{"compound": "Nb5Si3", "space_group": "I4/mcm", "system": "+1.5% uniaxial strain along [100]", "method": "r2SCAN", "volume per atom [Å3/atom]": 16, "lab value": "unstrained Nb5Si3 (I4/mcm): volume 15.91 Å³/atom (diffraction)"}
{"compound": "ordered Cd0.5Hg0.5Se0.5Te0.5", "space_group": "P4/nmm", "method": "PET-MAD-S 1.6 (machine-learned potential)", "ΔHf [eV/atom]": -0.3}
{"compound": "Zr2Ti3Cr", "space_group": "R-3m", "method": "PET-OMat-S (machine-learned potential)", "remark": "without LO-TO splitting", "highest optical phonon frequency at Γ [cm-1]": 257}
{"compound": "Mo5Pt4Mn", "space_group": "P4/mmm", "method": "PBEsol", "volume per atom [Å3/atom]": 15}
{"compound": "Hf5Ta", "space_group": "P-62m", "method": "WC", "electronic density of states near the Fermi level (within about 0.2 eV) [states/eV per atom]": 1.256}
{"compound": "PdPtCoTe6", "space_group": "P312", "method": "PBEsol", "calculated band-gap energy [eV]": 0.0}
{"compound": "ordered KTa0.5Nb0.5O3", "space_group": "Cm", "system": "under uniaxial strain of -1% in the [001] direction", "method": "r2SCAN+D3(BJ)-ATM", "CBM effective mass [m_0]": 0.49}
{"compound": "KPF6 (potassium hexafluorophosphate)", "space_group": "R-3", "method": "r2SCAN", "volume per atom [Å3/atom]": 13, "lab value": "KPF6 (Pa-3): volume 14.32 Å³/atom (diffraction)"}
{"compound": "Sr5PbSe6", "space_group": "P-31m", "method": "MS2", "calculated direct gap Eg,dir [eV]": 2.789}
{"compound": "CrNi3Se2S2", "space_group": "Cmm2", "method": "r2SCAN", "electronic density of states near the Fermi level (within about 0.2 eV) [states/eV per atom]": 1.012}
{"compound": "Y2WMoSi2C", "space_group": "Cm", "method": "SOGGA11", "volume per atom [Å3/atom]": 18}
{"compound": "AuZn5", "space_group": "P-62m", "method": "TPSS", "remark": "doubtful: it includes the strain energy of another functional's geometry", "relative energy vs. the Cmmm polymorph [meV atom⁻¹]": -43.61}
{"compound": "Mn3Co4Ga", "space_group": "I4/mmm", "method": "v2-sregTM", "calculated band-gap energy [eV]": 0.0}
{"compound": "ordered Mg0.4Hg0.4Zn0.2Te", "space_group": "I-4m2", "system": "under biaxial strain of +2% in the (001) plane", "method": "SevenNet-l3i5 (machine-learned potential)", "volume per atom [Å3/atom]": 35}
{"compound": "RbNaBa2P2", "space_group": "P-4m2", "method": "AM05", "volume per atom [Å3/atom]": 35}
{"compound": "Hf2CAs", "space_group": "P63/mmc", "system": "under biaxial strain of -1% in the (0001) plane", "method": "r2SCAN", "volume per atom [Å3/atom]": 16}
{"compound": "Li2MnGeSe4", "space_group": "I-42m", "system": "uud state", "method": "r2SCAN50", "calculated band-gap energy [eV]": 5.0}
{"compound": "Co3CuTi2", "space_group": "P3m1", "system": "under 4.5 GPa pressure", "method": "PBEsol+DMFT", "largest lasting magnetic moment of any d shell in the paramagnetic regime [μB]": 0.660, "largest instantaneous d-shell moment m_inst [μB]": 1.667, "QP mass enhancement": 1.794}
{"compound": "CsTiSe2", "space_group": "C2/c", "method": "MGGAC", "max. atomic spin moment ms [μB]": 0.908}
{"compound": "CaRh3Si2", "space_group": "P6/mmm", "method": "MS1", "volume per atom [Å3/atom]": 16}
{"compound": "PtMoO4", "space_group": "Pnc2", "method": "PBEsol", "remark": "doubtful: the average over energy may be far from the value at the Fermi level itself, and can even change the other way", "electronic density of states near the Fermi level (within about 0.4 eV) [states/eV per atom]": 0.394}
{"compound": "NbSnAs", "space_group": "P4/nmm", "method": "PBEsol", "electronic density of states near the Fermi level (within about 0.2 eV) [states/eV per atom]": 0.371, "isotropic shear modulus μ (Hill approximation) [GPa]": 40.29, "aggregate Young's modulus Y (VRH) [GPa]": 109.5, "C11 [GPa]": 210.7, "C12 [GPa]": 111.4, "C13 [GPa]": 63.04}
{"compound": "SmOBr (samarium oxide bromide)", "space_group": "R-3m", "method": "PBEsol", "ΔHf [eV/atom]": -2.7, "lab value": "SmOBr (P4/nmm): formation enthalpy -3.252 eV per atom (with estimated heat capacities, at 298 K, by Knudsen effusion)"}
{"compound": "ordered Hf0.5Zr0.5SnS4", "space_group": "C2/m", "method": "PBEsol", "hole effective mass mh* harmonically averaged over directions [m_0]": 0.342}